Q: What does PBEsol give for AlBNP (space group P3m1) (-1% uniaxial strain along [11-20])?
A: The cell volume per atom is 11 Å3/atom.

Task: estimate the PBEsol result for Zn₂SSe (space group P3m1) (-0.5% (0001) biaxial strain).
Answer: strain perpendicular to the (0001) plane 0.315 %

Q: What does PBEsol give for Li2AuIn (space group F-43m)?
A: The K_0 is 64 GPa.

Measurements on LaPb3 (Pm-3m) at ambient pressure find a band gap of 0 eV (a metal, no gap).
Q: What does PBE give for LaPb₃ (space group Pm3̄m) (P = 4 GPa)?
A: The theoretical E_g is 0.0 eV.

Q: What does PET-OMAD-S (machine-learned potential) give for K2PdC2 (space group P-3m1)?
A: The shear modulus (VRH average) is 15.62 GPa, the VRH-averaged elastic modulus E is 41.00 GPa, the C11 is 36.94 GPa, the C12 is 17.61 GPa, the C13 is 10.61 GPa and the C33 is 267.0 GPa.

Q: What does PBE+D4 give for BeTe (space group F4̄3m) (+1.2% (110) biaxial strain)?
A: The cell volume per atom is 22 Å3/atom.

As measured, BAs (F-43m) has a = 4.777 Å (cubic, 298 K).
Q: What does PBEsol give for zincblende BAs?
A: The length of lattice vector a is 4.775 Å, the mean NN distance is 2.067 Å and the average bond length from B to its 4 closest atoms is 2.067 Å.

Task: estimate the PBE result for BeZnS₂ (space group P4̄m2).
Answer: K_0 66 GPa

When CaSe (Fm-3m) is measured, the smallest direct gap is 4.9 eV (NaCl type, single crystal, 2 K, direct gap at X point).
Task: estimate the HSE06 result for rocksalt CaSe.
Answer: theoretical minimum direct energy gap 4.012 eV

Q: What does PET-OMAD-S (machine-learned potential) give for zincblende AlP (space group F4̄3m) (+2% [111] uniaxial strain)?
A: The energy relative to the unstrained structure is 3.494 meV/atom and the applied uniaxial stress (σ > 0 for tension) is 2.737 GPa.

Experiment gives AlSb (F-43m) a bulk modulus of 58 GPa (zincblende).
Q: What does PBEsol give for AlSb (space group F4̄3m)?
A: The K_0 is 54 GPa.

Task: estimate the HSE06@PBE result for antifluorite Rb₂Se (-0.75% (001) biaxial strain).
Answer: theoretical minimum direct energy gap 2.975 eV

Task: estimate the r2SCAN result for TiTaRe₂ (space group P4mm).
Answer: D(E) averaged from about 0.2 eV below to about 0.2 eV above E_F 0.470 states/eV per atom and average electron speed at the Fermi level 5.554 10⁵ m/s

Task: estimate the PBEsol result for HfAlCN (space group P3m1).
Answer: cell volume per atom 11 Å3/atom

Task: estimate the PBEsol result for TiNbCu₂ (space group Pmmm).
Answer: isotropic Poisson ratio (VRH) 0.350, longitudinal wave speed c_L in a polycrystal 5.412 km s⁻¹, polycrystalline shear wave velocity 2.600 km s⁻¹ and θ_D^el 360.6 K

Task: estimate the GW (G0W0@PBE) result for Ga2InN3 (space group P3m1).
Answer: theoretical minimum direct energy gap 1.151 eV

Q: What does r2SCAN give for A15 V₃Au?
A: The D(E) averaged from about 0.2 eV below to about 0.2 eV above E_F is 1.628 states/eV per atom.

Task: estimate the PET-OMAD-S (machine-learned potential) result for AlB2-type NbB2 (space group P6/mmm) (at 8 GPa).
Answer: K_0 261 GPa

Q: What does PET-OMat-S (machine-learned potential) give for SnCu₂Sb (space group P6̄m2)?
A: The shear modulus (VRH average) is 25.57 GPa, the VRH-averaged elastic modulus E is 68.84 GPa, the C11 is 101.7 GPa, the C12 is 63.83 GPa, the C13 is 56.42 GPa and the C33 is 113.8 GPa.

Q: What does PBEsol give for Ir₂GeSi (space group Fm3̄m)?
A: The cell volume per atom is 14 Å3/atom.

Task: estimate the PBEsol result for Na₂HgO₂ (space group I4/mmm) (-4.5% (001) biaxial strain).
Answer: theoretical minimum direct energy gap 1.603 eV

Q: What does revPBE give for fluorite-type LuH2 (space group Fm-3m)?
A: The D(E) averaged from about 0.2 eV below to about 0.2 eV above E_F is 0.196 states/eV per atom and the average electron speed at the Fermi level is 7.164 10⁵ m/s.

Q: What does PBEsol give for wolframite InTaO₄?
A: The polycrystalline shear wave velocity is 2.949 km s⁻¹ and the θ_D^el is 428.4 K.

Task: estimate the SevenNet-0 (machine-learned potential) result for InAuPdGe (space group P3m1) (remark: doubtful: it relaxed to a cell whose proportions differ from the given one's by over 8%).
Answer: C44 14.34 GPa and isotropic Poisson ratio (VRH) 0.448